* Sc6GeS4 (C2/m): r2SCAN net magnetic moment μ 0.00 μ_B/atom
* Fe2Co5Ge (iron cobalt germanide) (Pbam), (110) surface: r2SCAN vacuum work function 4.46 eV
* AgMgF3 (Pnma): r2SCAN average surface energy γ_avg of the Wulff particle 0.69 J/m², proportion of the equilibrium particle surface occupied by the dominant facet type 37 %, flatness of the crystal's equilibrium form 1.02, Wulff shape elongation 1.003, degree of sphericity of the equilibrium crystal habit 0.92, formation energy ΔEf for a 5 nm crystallite -2.710 eV per atom
* PbMgF6 (lead magnesium fluoride) (R-3), (01-15) surface: r2SCAN CO adsorption energy with the functional used in this calculation -0.572 eV, CO bond length after adsorption 1.118 Å
* Ti2SiN (P63/mmc): r2SCAN Wulff shape elongation 1.51, flatness of the crystal's equilibrium form 1, proportion of the equilibrium particle surface occupied by the dominant facet type 53.7 %, average surface energy γ_avg of the Wulff particle 1.90 J/m², formation energy ΔEf for a 5 nm crystallite -1.124 eV per atom, degree of sphericity of the equilibrium crystal habit 0.92
* Ho3CBi (Pm-3m): r2SCAN+rVV10 ΔEf -0.72 eV per atom
* chalcopyrite AuInSe2: r2SCAN+rVV10 ΔEf -0.34 eV per atom
* Ti6Ge5 (titanium germanide) (Ibam): r2SCAN average volume per atom 15.9 Å3/atom [observed: volume = 16.00 Å³/atom (diffraction)]
* orthorhombic scandium(III) molybdate, point defect Al_i: the study of a defect (r2SCAN, against HSE06's band edges) ΔHf of the defect at EF = E_VBM + Eg/2 in its most favorable growth limit 0.70 eV, interstitial E_f at EF = Eg/2 (elemental chemical potential) -4.04 eV
* BiScS3 (Pnma): r2SCAN+rVV10 lowest hole effective mass in any crystal direction 0.93 m₀, maximum eigenvalue of the hole effective-mass tensor 2.14 m₀, energy separation between the VBM and the opposite-spin valence band edge 0.00 eV, VB1–VB2 splitting at the VBM 0.19 eV
* Cs3In2Cl9 (cesium indium chloride) (R-3c): r2SCAN position of the hole polaron level relative to the valence band edge 2.81 eV, self-trapping energy EST of a hole 1.08 eV
* Zr3Cu4Ge2 (zirconium copper germanide) (P-62m), (21-30) surface: r2SCAN surface energy γ 1.99 J/m²
* silver plumbite (C2/c): HSE06 calculated minimum direct band gap 2.65 eV
* LuScSiO5 (C2/c): r2SCAN mass density 5.46 g/cc, formation energy ΔEcp relative to the most competing phases 36 meV atom⁻¹, cohesive energy 6.97 eV per atom
* Ta7Nb (I4/mmm), (112) surface: r2SCAN vacuum work function 4.07 eV
* Cu2InGaS4 (I-42m): r2SCAN+rVV10 average volume per atom 19.6 Å3/atom
* ZnBe3Te4 (zinc beryllium telluride) (R3m): DD-r2SCANH with spin-orbit coupling calculated band gap 2.47 eV
* NaCl-type tantalum monosulfide: r2SCAN ΔEf -0.20 eV per atom
* hexagonal Sb2Te: r2SCAN+D4 net magnetic moment μ 0.00 μ_B/atom
* Ag2In2Te3S (C2): r2SCAN mass density 5.68 g/cc, formation energy ΔEcp relative to the most competing phases 16 meV atom⁻¹, cohesive energy 2.95 eV per atom
* Sc8Co2Ru intermetallic (C2/m): r2SCAN+rVV10 average volume per atom 19.2 Å3/atom
* Hf3Se (Cmcm): r2SCAN+rVV10 G 53 GPa, Young's modulus E 140 GPa
* Hf2ZrN2 (hafnium zirconium nitride) (R-3m), pair: Hf Zr: a learned potential, in random cells that it relaxed and DFT didn't ordering energy ΔE_ord from a machine-learned interatomic potential, in cells optimised with that potential and not with DFT 4 meV atom⁻¹
* Sc2Fe3Os intermetallic (P63/mmc): r2SCAN average volume per atom 15.1 Å3/atom
* NiRhAs6 (nickel rhodium arsenide) (C2/m): r2SCAN, with faces that a learned potential relaxed and DFT didn't E_f (5 nm NP, from slabs relaxed by MLIP, not DFT) -0.142 eV per atom
* PrAsO3 (P21/c): HSE06 (remark: 4f levels left out) calculated band gap 4.92 eV
* 2H-copper aluminum dioxide: r2SCAN+rVV10 ΔEf -2.33 eV per atom
* La4Pb3 intermetallic (I-43d): PBEsol net magnetic moment μ 0.00 μ_B/atom
* Sr2Rh5B4 (strontium rhodium boride) (Fmmm), (001) surface, slab: large: RPBE DFT (RPBE) adsorption energy for H* -0.81 eV, DFT (RPBE) adsorption energy for S* -2.27 eV, difference in energy of adsorption (H minus S) at the GGA-RPBE level 1.46 eV
* ZrTiTe3 (zirconium titanium telluride) (P-31c): r2SCAN+rVV10 maximum atomic magnetic moment μ_max 0.99 Bohr magnetons, saturation magnetic polarisation Js 0.00 T, magnitude of the spin polarisation P at the Fermi energy 0.00 %, energetic preference for ferromagnetism over the lowest-lying alternative ordering -9 meV per magnetic atom
* NdNi3Ga2 intermetallic (P-62m): r2SCAN (remark: 4f levels left out) calculated band gap 0.00 eV
* Cs6PdSn2 intermetallic (R-3m): r2SCAN average volume per atom 49.3 Å3/atom